First-principles data

- ordered Hg0.5Zn0.5S (P63mc, #186): r²SCAN cell length a 3.973 angstrom, lattice constant c 13.22 angstrom, mass per unit volume 6.064 g/cm^3, ⟨dNN⟩ 2.387 angstrom, shortest Hg–neighbor distance in the first coordination shell 2.523 angstrom, d_max from Hg to its first coordination shell 2.536 angstrom
- Ba3N (barium nitride) (P63/mcm, #193), -1% uniaxial strain parallel to [0001]: PBE+D3 density of states within about 0.2 eV of the Fermi energy 0.706 states/eV per atom, energy relative to the unstrained structure 0.649 meV per atom, applied uniaxial stress (σ > 0 for tension) -0.517 GPa
- Pb2HfRuO6 (lead hafnium ruthenium oxide) (Fm-3m, #225): MACE-MPA-0 (machine-learned potential) K0 165 GPa
- Al3B4N7 (Cm, #8), under 2 GPa: rVV10 atomic volume 10.6 Å^3/atom
- GdScTe2 (gadolinium scandium telluride) (R-3m, #166): SevenNet-0 (machine-learned potential) atomic volume 27.9 Å^3/atom
- HfTiSi2 (Pmn21): GGA-PBEsol atomic volume 15.6 Å^3/atom
- ordered Cd0.5Hg0.5Se (P-4m2, #115): GGA-PBEsol polycrystalline shear modulus in the Voigt-Reuss-Hill approximation 14.70 GPa, E_VRH 40.29 GPa, elastic stiffness coefficient c11 76.72 GPa, elastic stiffness coefficient c12 32.62 GPa, elastic stiffness coefficient c13 46.35 GPa, elastic stiffness coefficient c33 62.28 GPa
- GeGa2Te4 (R-3m): r2SCAN+rVV10 (remark: doubtful: it includes the strain energy of another functional's geometry) formation energy per atom -0.16 eV/atom
- Pd3Ni3GeSi2 (P-6, #174): GGA-PBEsol atomic volume 12.6 Å^3/atom
- InBNAs (P3m1, #156): rev-vdW-DF2 density of states within about 0.2 eV of the Fermi energy 0.275 states/eV per atom
- Li6SbBi (R-3m): r²SCAN (remark: doubtful) ⟨dNN⟩ 2.834 angstrom, shortest Li–neighbor distance in the first coordination shell 2.823 angstrom
- NiIrCl6 (nickel iridium chloride) (C2, #5), -4.5% uniaxial strain parallel to [100]: LDA computed band gap Eg 0.00 eV
- intermetallic MnFePtCo9 (P3m1, #156): LDA (VWN) density of states within about 0.4 eV of the Fermi energy 1.431 states/eV per atom, spin polarization near the Fermi level -32.69 %, largest on-site spin moment 2.639 Bohr magnetons
- ordered MoSe0.25Te1.75 (P3m1, #156), +1% uniaxial deformation along [1-100], cell otherwise fixed: LDA (remark: doubtful: the gap is so narrow that the bands may be inverted) electron effective mass 0.77 m_0
- LiFeO2 (R-3m): GGA-PBEsol magnetic moment 0.25 Bohr magnetons per atom
- intermetallic La2Al3Pb (Pmm2, #25): GGA-PBEsol K0 64 GPa
- ordered Ge0.375Si0.625 (Cmm2, #35), -0.8% uniaxial strain parallel to [010]: MACE-MPA-0 (machine-learned potential) atomic volume 21.3 Å^3/atom
- MgZn5S4Te2 (P3m1), +4.5% biaxial strain in the (0001) plane: GLLB-SC hole eff. mass (directional harmonic avg.) 0.405 m_0
- NbTiS4 (niobium titanium sulfide) (Pmn21, #31): MACE-MPA-0 (machine-learned potential) (remark: doubtful: it relaxed to a cell whose proportions differ from the given one's by over 8%) polycrystalline shear modulus in the Voigt-Reuss-Hill approximation 33.66 GPa, E_VRH 87.31 GPa, Hill-averaged Poisson ratio 0.297, polycrystalline longitudinal elastic wave velocity vl 5.605 km/s, polycrystalline shear wave velocity 3.012 km/s, Debye temperature (elastic) 368.4 K
- ordered PtGe0.25Si0.75 (Pm, #6), +0.5% uniaxial strain parallel to [010]: GGA-PBEsol cell length a 5.616 angstrom, b-axis lattice constant 3.641 angstrom, lattice constant c 5.960 angstrom, mass per unit volume 12.77 g/cm^3, ⟨dNN⟩ 2.430 angstrom, shortest Pt–neighbor distance in the first coordination shell 2.406 angstrom
- ReSTe (P-6m2), at 4 GPa: GGA-PBE density of states within about 0.2 eV of the Fermi energy 0.710 states/eV per atom, spin polarization near the Fermi level 17.13 %, largest on-site spin moment 0.510 Bohr magnetons
- InBSb2 (P3m1, #156): GGA-PBEsol density of states within about 0.2 eV of the Fermi energy 0.257 states/eV per atom, average vF 4.920 10⁵ m/s
- lanthana (P-3m1, #164), -2.4% isotropic strain within the (10-10) plane: PET-MAD-S 1.6 (machine-learned potential) atomic volume 16.0 Å^3/atom; vs experiment: unstrained La2O3 (Ia-3): volume = 18.62 Å³/atom (diffraction)
- HfPtS2Se2 (P3m1), +2% uniaxial strain along [1-100]: GLLB-SC (remark: doubtful: the result may have an error that comes from the set-up or the analysis) electron effective mass 0.56 m_0